Calculated properties

Task: estimate the GGA-PBEsol result for Ir2Cd2RbKCl12 (C2).
Answer: volume 28 Å³/atom

Q: What does PET-OMAD-S (machine-learned potential) give for InCaN (P4/nmm)?
A: The volume is 18 Å³/atom.

Q: What does GGA-PBEsol give for LuFrS2 (P6_3/mmc)?
A: The volume is 27 Å³/atom.

Task: estimate the r²SCAN result for HfZrCS (R3m).
Answer: volume 15 Å³/atom

Task: estimate the GGA-PBEsol result for In4Rh2IrBa (R-3m).
Answer: volume 22 Å³/atom

Q: What does GGA-PBEsol give for Al6RuFe (Pmn2_1)?
A: The volume is 16 Å³/atom.

Q: What does PET-OMat-S (machine-learned potential) give for terbium dialuminide (TbAl2) (I4_1/amd)?
A: The volume is 20 Å³/atom.

Task: estimate the HSE result for Bi6Sb4SeS (C2/m).
Answer: volume 30 Å³/atom

Task: estimate the r²SCAN result for IrSbTe (P2_13).
Answer: volume 22 Å³/atom

Q: What does SOGGA give for CsRbMn2Br6 (P-6m2) (remark: not the ground state)?
A: The volume is 31 Å³/atom.

Q: What does EAM (force field) give for AgZr4 (I4/m) (remark: doubtful: it relaxed to a cell whose proportions differ from the given one's by over 8%)?
A: The volume is 22 Å³/atom.

When SnBa3O (Pm-3m) is measured, the volume is 32.34 Å³/atom (diffraction).
Q: What does MACE-MPA-0 (machine-learned potential) give for cubic antiperovskite SnBa3O?
A: The volume is 33 Å³/atom.

Experiment gives CaTiO3 (I4/mcm) a volume of 11.76 Å³/atom (298 K, diffraction).
Q: What does r²SCAN give for tetragonal calcium titanium oxide?
A: The volume is 11 Å³/atom.

Q: What does r²SCAN give for Si2Ge (P4_32_12)?
A: The volume is 19 Å³/atom.

Task: estimate the r²SCAN result for Al4RhGe (I4_1/amd).
Answer: volume 17 Å³/atom

Q: What does r²SCAN give for InAlPt3Pd3 (C2/m)?
A: The volume is 15 Å³/atom.